{"formula": "MgCdS2", "sg": "P3m1", "case": "(11-20) surface, 4.1 Å film", "xc": "PBE", "valence band maximum below the vacuum level [eV]": 6.44}
{"formula": "β-TaNO", "case": "(001) face, 5.2 Å film", "xc": "PBE0@PBE", "valence band maximum below the vacuum level [eV]": 7.49}
{"formula": "rutile TiO2", "sg": "P42/mnm", "case": "(100) surface, 9.2 Å film", "experimental value": "TiO2 (P42/mnm): ionisation energy 7.57 eV (single crystal, (001) face, UPS work function plus XPS valence-band edge)", "xc": "r²SCAN", "valence band maximum below the vacuum level [eV]": 8.08}
{"formula": "InSbSeTe2", "case": "2D slab", "xc": "r²SCAN+D4", "valence band maximum below the vacuum level [eV]": 5.57}
{"formula": "trigonal InGaSbAs", "sg": "P3m1", "case": "(11-20) face, 4.3 Å film", "xc": "PBEsol", "valence band maximum below the vacuum level [eV]": 5.24}
{"formula": "2H-GaSb", "case": "(10-10) face, 11.2 Å film", "experimental value": "GaSb (F-43m): ionisation energy 4.76 eV", "xc": "LAK", "valence band maximum below the vacuum level [eV]": 4.60}
{"formula": "thenardite (Na2SO4)", "case": "(010) face, 9.8 Å film", "xc": "rSCAN", "valence band maximum below the vacuum level [eV]": 7.01}
{"formula": "tetragonal Bi2O2S", "sg": "I4/mmm", "case": "(100) face, 3.8 Å film", "xc": "SCAN", "valence band maximum below the vacuum level [eV]": 5.19}
{"formula": "monoclinic MgCdI4", "sg": "C2/m", "case": "2D slab, 1 layer", "xc": "r²SCAN+D4", "valence band maximum below the vacuum level [eV]": 6.64}
{"formula": "rhombohedral GaBAs2", "sg": "R3m", "case": "(11-20) face, 7.5 Å film", "xc": "HSE06@PBE", "valence band maximum below the vacuum level [eV]": 5.29}
{"formula": "tetragonal MgZnF4", "sg": "P-421m", "case": "(100) face, 4.7 Å film", "xc": "HSE06@PBE", "valence band maximum below the vacuum level [eV]": 10.86}
{"formula": "ZnTe", "case": "(10-10) thin film, about 11 Å thick, with Se for the outermost Te", "xc": "HSE06", "valence band maximum below the vacuum level [eV]": 5.93}